| Formula | Symmetry | System | expt. | Functional | Remark | Result |
|---|---|---|---|---|---|---|
| orthorhombic Ba<sub>2</sub>MgInZn<sub>2</sub>Ga<sub>4</sub> | C222, no. 21 | under biaxial strain of -1.5% in the (001) plane | - | PBEsol | - | calculated E<sub>gap</sub> 0.0 eV |
| zinc-blende BeS | F-43m | +2% uniaxial strain along [110] | - | LDA | - | mean atomic volume 14 Å³/atom |
| tetragonal YIn<sub>2</sub>Al | P4/mmm, no. 123 | - | - | HSE06 | - | softest optical mode frequency at q = 0 (negative if unstable) 93.76 cm-1 |
| orthorhombic NaBiHf<sub>2</sub>O<sub>6</sub> | Imm2, no. 44 | ε = +2% along [001], all other strain components zero | - | vdW-DF3-opt1 | - | E<sub>strain</sub> 3.601 meV/atom; applied uniaxial stress (σ > 0 for tension) 4.620 GPa |
| rhombohedral Nb<sub>3</sub>V<sub>3</sub>Ir<sub>2</sub> | R32, no. 155 | - | - | r2SCAN | - | calculated E<sub>gap</sub> 0.0 eV |
| Cs2K2OBr2 | I4/mmm | - | - | SevenNet-l3i5 (machine-learned potential) | - | E<sub>f</sub> -1.5 eV/atom |
| cubic HfRu<sub>4</sub>Pt | F-43m, no. 216 | using the HfCo<sub>4</sub>Pt cell parameters | - | PBEsol | - | softest optical mode frequency at q = 0 (negative if unstable) -112.1 cm-1 |
| tetragonal KNaZnTe<sub>2</sub> | I-4m2, no. 119 | - | - | GW (G0W0 from r2SCAN) | - | calculated E<sub>gap</sub> 2.2 eV |
| monoclinic K<sub>2</sub>AcSbTe<sub>4</sub> | P2/m, no. 10 | - | - | PBEsol | - | E<sub>f</sub> -1.0 eV/atom |
| Zn2SSe | P3m1 | at 1 GPa | - | r2SCAN | - | lattice parameter a 3.883 angstrom; length of lattice vector c 6.383 angstrom; theoretical density 4.818 g/cm³; average distance from each atom to its closest neighbor 2.354 angstrom; smallest first-neighbour distance of sulfur 2.323 angstrom; first-shell S bond distance (max.) 2.356 angstrom |
| orthorhombic K<sub>2</sub>Na<sub>2</sub>MgZn<sub>3</sub>P<sub>4</sub> | Fmm2, no. 42 | - | - | LDA | doubtful: it includes the strain energy of another functional's geometry | E<sub>f</sub> -0.5 eV/atom |
| orthorhombic V<sub>6</sub>MoRh | Cmmm, no. 65 | - | - | PET-MAD-S 1.6 (machine-learned potential) | without LO-TO splitting | maximum zone-center phonon frequency (no LO-TO splitting) 275 cm-1 |
| triclinic CuAgIn<sub>2</sub>Se<sub>2</sub>Te<sub>2</sub> | P1, no. 1 | - | - | r2SCAN | doubtful: the gap is so narrow that the bands may be inverted | conduction-band effective mass 0.04 mₑ |
| trigonal In<sub>2</sub>AlP<sub>3</sub> | P3m1, no. 156 | - | - | r2SCAN | - | softest optical mode frequency at q = 0 (negative if unstable) 52.13 cm-1; orientation-averaged phonon thermal conductivity at room temperature 33.43 W/m-K; in-plane (⊥ c) lattice thermal conductivity at room temperature 36.55 W/m-K; c-axis κ<sub>lat</sub> at room temperature 27.19 W/m-K; average κ<sub>L</sub> at room temperature (isotopically pure) 33.56 W/m-K |
| tetragonal HfPd<sub>2</sub>Cu | I4/mmm, no. 139 | - | - | rev-vdW-DF2 | - | calculated E<sub>gap</sub> 0.0 eV |
| cubic SrPbFeNbO<sub>6</sub> | F-43m, no. 216 | - | - | r2SCAN | not the ground state | lattice parameter a 7.977 angstrom; theoretical density 7.060 g/cm³; average distance from each atom to its closest neighbor 2.151 angstrom |
| cubic W (wolfram) | Pm-3n, no. 223 | ε_[110] = +1%, uniaxial | - | BEEF-vdW | without LO-TO splitting | maximum zone-center phonon frequency (no LO-TO splitting) 246 cm-1 |
| monoclinic SrPbCdO<sub>2</sub>Br<sub>2</sub> | Cm, no. 8 | - | - | r2SCAN+rVV10 | - | E<sub>f</sub> -1.9 eV/atom |
| Hf2TiRuN4 | P2/m | - | - | MACE-MPA-0 (machine-learned potential) | without LO-TO splitting | maximum zone-center phonon frequency (no LO-TO splitting) 422 cm-1 |
| TiTa2W3 | P-3m1 | - | - | r2SCAN | - | ρ<sub>0</sub> × λ (∥ c) 9.017 10⁻¹⁶ Ω m² |
| cubic CaZnAg<sub>4</sub> | F-43m, no. 216 | using the CaMgAg<sub>4</sub> cell parameters | - | rSCAN | - | density of states N(E) averaged over approximately E<sub>F</sub> ± 0.2 eV 0.466 states/eV per atom |
| tetragonal AgScSnO<sub>4</sub> | I-4, no. 82 | - | - | r2SCAN | - | total (electronic + ionic) dielectric constant 8 |
| Zr2NbC | P-6m2 | - | - | r2SCAN | - | E<sub>f</sub> -0.4 eV/atom |
| trigonal Hf<sub>2</sub>Sn<sub>2</sub>O | P-3m1, no. 164 | - | - | TPSS | - | density of states N(E) averaged over approximately E<sub>F</sub> ± 0.2 eV 0.485 states/eV per atom |
| orthorhombic Be<sub>2</sub>PN<sub>3</sub> | Cmc2<sub>1</sub>, no. 36 | - | - | GLLB-SC | - | orientationally averaged effective hole mass (harmonic average) 1.023 mₑ |
| trigonal La<sub>2</sub>CCl<sub>2</sub> | P-3m1, no. 164 | - | - | rVV10 | without LO-TO splitting | maximum zone-center phonon frequency (no LO-TO splitting) 426 cm-1 |
| Sn2Sb2Te2Se3 | Cm | - | - | r2SCAN | - | calculated E<sub>gap</sub> 0.0 eV |
| orthorhombic CaNi<sub>2</sub>Si | Pmmn, no. 59 | - | CaNi2Si (P63/mmc): volume = 17.16 Å³/atom (diffraction) | PET-OMat-S (machine-learned potential) | - | mean atomic volume 17 Å³/atom |
| cubic Al<sub>8</sub>P<sub>7</sub>As | F-43m, no. 216 | - | - | PBEsol | - | mean atomic volume 21 Å³/atom |
| CdI2-type hafnium(IV) selenide | - | ε_[1-100] = +1.6%, uniaxial | unstrained HfSe2 (1T, P-3m1): smallest direct gap = 2.02 eV (reflectivity) | r2SCAN+D3(BJ) | - | calculated minimum direct band gap 1.661 eV |
| Tl2FBr | R-3m | - | - | SG4 | - | orientationally averaged effective hole mass (harmonic average) 0.321 mₑ; shear modulus (VRH average) 7.12 GPa; Hill-averaged Young's modulus 19.62 GPa; elastic stiffness constant C<sub>11</sub> 35.27 GPa; elastic stiffness constant C<sub>12</sub> 22.44 GPa |
| trigonal Li<sub>2</sub>HfN<sub>2</sub> | P-3m1, no. 164 | - | - | PBEsol | - | mean atomic volume 10 Å³/atom |